Calculated properties

At the PBE level, spinel MgRh₂O₄ shows a volume per atom of 11.4 Å^3/atom. Experiment gives it a volume of 11.08 Å³/atom (diffraction).
At the r2SCAN level, orthorhombic K₂ZnTe₂ (Imm2, No. 44) shows an E_f of -0.95 eV/atom.
According to PBE, rhombohedral B₇O₉F₃ (R3, No. 146) has a crystallographic density D_x of 0.91 g/cc, a ΔE vs. competing phases of -2 meV per atom and a cohesive energy per atom of 6.43 eV/atom.
According to r²SCAN+U+rVV10, FeHfCl6 (P-31c) (remark: the magnetic order is undecided) has a max. atomic moment of 3.61 Bohr magnetons, a saturation magnetisation μ_0M_s of 0.00 T and a ferromagnetic stabilization energy relative to the lowest competing magnetic order of 0.0 meV per magnetic atom.
At the HSE06 level, monoclinic Al₂Se₃ (aluminium selenide) (Cc, No. 9) shows a calculated band gap of 2.94 eV. As measured, it has a band gap of 3.1 eV (α, monoclinic).
According to PBE, tetragonal HfTa₂Ge (I4₁/amd, No. 141) has an E_f of -0.38 eV/atom.
According to r2SCAN, orthorhombic BaSrZrO₄ (Aem2, No. 39) has a net magnetization of 0.00 μ_B/atom.
According to PBE, LiCuAl2S4 (I-4) has an E_f of -1.05 eV/atom.
According to PBE, orthorhombic La₂CoNiZn₂ (Pmc2₁, No. 26) has a shear modulus G of 19.1 GPa and a Young's modulus of 52 GPa.
At the PBEsol+Gutzwiller level, VTcB2 (I41md) shows a Gutzwiller mass enhancement m*/m of 1.08, an electronic specific heat coefficient per formula unit (Gutzwiller approximation) of 5.0 mJ/(mol K²) and a Gutzwiller rms local moment √⟨m_z²⟩ at the most magnetic site of 1.70 Bohr magnetons.
At the r²SCAN+rVV10 level, triclinic (Se₈)(SI₂)₂ (P1, No. 1) shows a calculated band gap of 1.00 eV.
According to r²SCAN+U, trigonal K₃Ti₂F₉ (P321, No. 150) has an E_f of -3.43 eV/atom.
According to PBE, hexagonal CrN (chromium mononitride) (P6₃/mmc, No. 194) (NM calculation) has a crystallographic density D_x of 6.76 g/cc, a cohesive energy per atom of 5.20 eV/atom and an electronic DOS g(E_F) of 0.75 per eV per atom. In the lab, CrN (fcc, Fm-3m) shows a density of 6.12 g/cm³. In the lab, CrN (rock-salt, Fm-3m) shows a cohesive energy of 5.15 eV per atom.
At the r²SCAN+rVV10 level, triclinic Mn₂CrHf₂N₅ (P1, No. 1) shows a max. atomic moment of 3.96 Bohr magnetons, a saturation magnetisation μ_0M_s of 0.00 T and a ferromagnetic stabilization energy relative to the lowest competing magnetic order of -97 meV per magnetic atom.
At the r²SCAN+rVV10 level, K3Mo6Te6F (P-6m2) shows a net magnetization of 0.00 μ_B/atom.
According to PBE, tetragonal Nb₄Co₅Sb₅ (I-4, No. 82) has an E_f of -0.38 eV/atom.
According to r²SCAN+U, CoICl (I212121) has a volume per atom of 33.7 Å^3/atom.
According to r2SCAN, Li5Ga2 (C2/m) has a net magnetization of 0.00 μ_B/atom.
According to r²SCAN+rVV10, tetragonal CsAgF₃ (I4/mcm, No. 140) has a volume per atom of 17.4 Å^3/atom. Measurements on CsAgF3 (I4/mcm) find a volume of 17.94 Å³/atom (diffraction).
At the PBE+U level, MnV2O5 (C2/c) shows a crystallographic density D_x of 4.44 g/cc.
According to PBEsol, trigonal Co₅Ru₁₃H₂ (P3m1, No. 156) (remark: the magnetic order is undecided) has a max. atomic moment of 1.83 Bohr magnetons, a saturation magnetisation μ_0M_s of 0.36 T, a Fermi-level spin polarization magnitude of 20 % and a ferromagnetic stabilization energy relative to the lowest competing magnetic order of 0.0 meV per magnetic atom.
According to r2SCAN, tetragonal SrPt₅Te (P4/mmm, No. 123) has a shear modulus G of 47 GPa and a Young's modulus of 126 GPa.
At the r²SCAN+rVV10 level, orthorhombic BeB₇ (Ima2, No. 46) shows a volume per atom of 7.5 Å^3/atom.
At the HSE06 level, BaLu2ZnO5 (Immm) shows a calculated band gap of 3.94 eV.